| Formula | Symmetry | System | Method | Remark | top zone-centre optical mode [cm^-1] | measured |
|---|---|---|---|---|---|---|
| Ba2InSbO6 | P4/mmm, No. 123 | - | MACE-MPA-0 (machine-learned potential) | without LO-TO splitting | 656 | - |
| Lu2Ni2O7 | Fd-3m, No. 227 | - | PET-OMAD-S (machine-learned potential) | without LO-TO splitting | 628 | - |
| Sr2CdPBi | P21/m, No. 11 | - | DFT-PBEsol | without LO-TO splitting | 324 | - |
| CS2 | P42/mnm, No. 136 | at 0.5 GPa | r2SCAN+D3(BJ) | without LO-TO splitting | 1542 | CS2 (Cmce) at ambient pressure: highest zone-centre phonon 1530 cm⁻¹ (ATR infrared) |
| CuHg2GaSe4 | Cm, No. 8 | - | PET-OMAD-S (machine-learned potential) | without LO-TO splitting | 231 | - |
| SnGeSi4 | P-3m1, No. 164 | - | SevenNet-l3i5 (machine-learned potential) | without LO-TO splitting | 429 | - |
| Sn3ZnS4 | R-3m, No. 166 | - | PET-MAD-S 1.6 (machine-learned potential) | without LO-TO splitting | 254 | - |
| AgCuPdSn | Pmmm, No. 47 | - | PET-OMat-S (machine-learned potential) | without LO-TO splitting | 172 | - |